DFT results

Crystal  Symmetry  Case  Method  Remark  Highest phonon wavenumber at q = 0 (without LO–TO splitting) [cm^-1]  measured
Sn3Sb2  P-3m1  -  PBEsol  without LO-TO splitting  123  -
Al2AsSb  P-4m2, #115  uniaxial strain ε = -2.4% along [001]  PBEsol  without LO-TO splitting  353  -
TaP  I4_1md, #109  -  PBE  without LO-TO splitting  401  highest zone-centre phonon = 411 cm⁻¹ (single crystal, Raman at room temperature)
In2PAs  P-4m2  -  PET-OMAD-S (machine-learned potential)  without LO-TO splitting  297  -